{"formula": "AgSbS16F6", "sg": "C2/c, monoclinic", "xc": "r²SCAN+D3(BJ)-ATM", "remark": "doubtful", "directional harmonic mean hole mass ⟨1/m_h*⟩⁻¹ [mₑ]": 3.360}
{"formula": "CuCaO2", "sg": "Cmmm, orthorhombic", "case": "+3% biaxial strain in the (010) plane", "xc": "MACE-MPA-0 (machine-learned potential)", "ΔE vs. the undeformed cell [meV/atom]": 17.71, "average in-plane normal stress (+ tensile, − compressive) [GPa]": 7.351}
{"formula": "BaMgAsH", "sg": "P4/nmm", "xc": "hybrid DFT (HSE06)", "formation enthalpy [eV per atom]": -0.9}
{"formula": "cesium tetrabromomanganate(II)", "sg": "I4/mmm, tetragonal", "xc": "r²SCAN+rVV10", "remark": "not the ground state", "computed band gap [eV]": 2.2}
{"formula": "normal spinel magnesium orthostannate", "lab value": "Mg2SnO4 (alloy, Fd-3m): static permittivity = 7.6 (microwave cavity)", "xc": "DFT (PBEsol)", "static dielectric constant": 10}
{"formula": "InAl3N2P2", "sg": "Cmm2", "xc": "DFT (PBEsol)", "density of electronic states g(E) within roughly 0.2 eV on either side of the Fermi level [states/eV per atom]": 0.105}
{"formula": "SrBaNa2B2O6", "sg": "Cm, monoclinic", "case": "+2% biaxial strain in the (100) plane", "xc": "DFT (PBEsol)", "remark": "doubtful: two programs disagree under PBEsol", "directional harmonic mean hole mass ⟨1/m_h*⟩⁻¹ [mₑ]": 2.614}
{"formula": "Ti2ZrCa3O9", "sg": "P-3m1, trigonal", "xc": "hybrid DFT (HSE06)", "computed band gap [eV]": 3.9}
{"formula": "ordered AlP0.5Sb0.5", "sg": "P3m1, trigonal", "case": "on the lattice of Ga2PSb", "xc": "hybrid DFT (HSE06)", "computed smallest direct gap [eV]": 0.951}
{"formula": "Ni4Hf8As3P", "sg": "Cm, monoclinic", "xc": "PBEsol+DMFT", "maximum dynamically screened moment of a d shell in the paramagnetic state [Bohr magnetons]": 0.065, "maximum equal-time d-shell moment [Bohr magnetons]": 1.053, "m*/m_band": 1.080}
{"formula": "VN4", "sg": "P-1", "xc": "DFT (r2SCAN)", "remark": "not the ground state", "magnetic moment per atom [μB/atom]": 0.4}
{"formula": "MgCo2RhSc4", "sg": "R-3m, rhombohedral", "xc": "DFT (r2SCAN)", "remark": "doubtful: a missing or small moment may come from starting with too little spin, or none", "volume [Å³/atom]": 17}
{"formula": "cubic perovskite potassium niobate", "case": "-0.5% uniaxial strain along [001]", "lab value": "unstrained KNbO3 (Amm2): refractive index = 2.3", "xc": "HSE06+BSE", "spectral reflectance at 589 nm [%]": 20.36, "refractive index n (λ = 589 nm)": 2.645}
{"formula": "Mg3Pt2In2", "sg": "R-3m", "xc": "PET-OMat-S (machine-learned potential)", "volume [Å³/atom]": 20}
{"formula": "AlGaAu2Y", "sg": "P4/nmm, tetragonal", "case": "+1.6% biaxial strain in the (001) plane", "xc": "PET-MAD-S 1.6 (machine-learned potential)", "ΔE vs. the undeformed cell [meV/atom]": 3.269, "average in-plane normal stress (+ tensile, − compressive) [GPa]": 1.712}
{"formula": "PbTlGeO3F", "sg": "P-6m2, hexagonal", "case": "at 15 GPa", "xc": "hybrid DFT (HSE06)", "computed band gap [eV]": 2.4}
{"formula": "InAu3Cu3Ag", "sg": "P-6m2, hexagonal", "xc": "hybrid DFT (HSE06)", "density of electronic states g(E) within roughly 0.2 eV on either side of the Fermi level [states/eV per atom]": 0.178}
{"formula": "CTe2", "sg": "Pnma", "xc": "r²SCAN+D3(BJ)", "formation enthalpy [eV per atom]": 1.1}
{"formula": "Pd8Rh", "sg": "I4/mmm, tetragonal", "case": "+2.25% biaxial strain in the (001) plane", "xc": "DFT (r2SCAN)", "ε_zz (z normal to the (001) plane) [%]": -3.341}
{"formula": "SnReTeS2Se", "sg": "Cm, monoclinic", "xc": "r²SCAN+D3(BJ)+SOC", "density of electronic states g(E) within roughly 0.4 eV on either side of the Fermi level [states/eV per atom]": 0.382}
{"formula": "In2Sc2N3F3", "sg": "C2, monoclinic", "xc": "evGW0@r²SCAN", "computed band gap [eV]": 3.1}
{"formula": "Sr2CoPO6", "sg": "Fm-3m", "xc": "DFT (PBEsol)", "formation enthalpy [eV per atom]": -2.2}
{"formula": "hexagonal lithium peroxide", "case": "-1.5% uniaxial strain along [1-100]", "xc": "DFT (PBEsol)", "directional harmonic mean hole mass ⟨1/m_h*⟩⁻¹ [mₑ]": 2.590, "50th-percentile optical transition energy [eV]": 9.291, "ΔE vs. the undeformed cell [meV/atom]": 1.061, "uniaxial stress (+ tensile, − compressive) [GPa]": -2.359}
{"formula": "FeIrN4", "sg": "P21212", "xc": "DFT (r2SCAN)", "formation enthalpy [eV per atom]": 0.3}